{"formula": "In7N3P3As", "sg": "Imm2", "xc": "PET-OMAD-S (machine-learned potential)", "elastic Debye temperature [K]": 293.3}
{"formula": "Ga4Te2SeS", "sg": "Pm", "case": "-1% uniaxial strain parallel to [010]", "xc": "HSE06+D3", "calculated smallest direct gap [eV]": 1.302, "energy relative to the unstrained cell [meV/atom]": 0.771, "uniaxial stress, positive in tension [GPa]": -0.796}
{"formula": "PbGa2Se2Te2", "sg": "Cccm", "xc": "DFT-r2SCAN", "mean electron effective mass [m_e]": 0.26}
{"formula": "PbO", "sg": "P4/nmm", "measured": "bulk modulus = 23.1 GPa (powder, high-pressure X-ray diffraction)", "xc": "r2SCAN+rVV10", "bulk modulus [GPa]": 41}
{"formula": "Mg8Cu5AuGe2", "sg": "C2/m", "case": "pressurized to 8 GPa", "xc": "DFT-PBEsol", "density of states within about 0.4 eV of the Fermi level [states/eV per atom]": 0.268}
{"formula": "BaAgGa3", "sg": "I4mm", "xc": "BLYP", "density of states within about 0.2 eV of the Fermi level [states/eV per atom]": 0.420}
{"formula": "CsY2TlTe4", "sg": "P-6m2", "xc": "DFT-r2SCAN", "calculated band gap [eV]": 1.44}
{"formula": "Hf6RuTeSe", "sg": "P-6", "xc": "DFT-r2SCAN", "density of states within about 0.2 eV of the Fermi level [states/eV per atom]": 0.525}
{"formula": "NaBrF2", "sg": "R-3m", "case": "pressurized to 5 GPa", "xc": "PBE0", "calculated smallest direct gap [eV]": 3.587}
{"formula": "C10H8N2S", "sg": "P-1", "case": "pressurized to 3 GPa", "measured": "C10H8N2S (P-1) at ambient pressure: volume = 10.49 Å³/atom (120 K, diffraction)", "xc": "MACE-MPA-0+D3(BJ) (machine-learned potential)", "remark": "doubtful: it relaxed to a cell whose proportions differ from the given one's by over 8%", "volume [Å³/atom]": 9.1}
{"formula": "chalcopyrite-type CuPN2", "case": "-2.4% axial strain along [001] at fixed cross-section", "xc": "WC", "remark": "doubtful", "hole mass (harmonic mean over directions) [m_e]": 2.028}
{"formula": "NbMoAl6", "sg": "Cmmm", "xc": "PET-OMAD-S (machine-learned potential)", "volume [Å³/atom]": 15.2}